Computed values

In experiments on Te (P3121), the volume is 33.94 Å³/atom (diffraction). At the DFT (LDA) level, Te (space group P3$_{1}$21) (remark: doubtful: it relaxed to a cell whose proportions differ from the given one's by over 8%) shows an average volume per atom of 30.9 Å³ per atom. According to B1WC, NiPtF6 (space group R-3) (+0.75% biaxial strain in the (10-10) plane) has a theoretical electronic band gap of 3.67 eV.